DFT results

1. ordered InSb₀.₇₅P₀.₂₅ (P4̄3m): AM05 compression modulus 45 GPa
2. lead selenide (PbSe) (Fm3̄m), on the lattice of PbS: DFT (LDA) compression modulus 89 GPa [measured: PbSe (rock salt, Fm-3m): bulk modulus 47.9 GPa (298 K, high-pressure neutron powder diffraction)]
3. Mg (Im-3m): DFT (LDA) compression modulus 41 GPa [measured: Mg (hcp, P63/mmc): bulk modulus 36 GPa]
4. ordered Sc₀.₅In₀.₅N (C2): PET-OMAD-S (machine-learned potential) compression modulus 179 GPa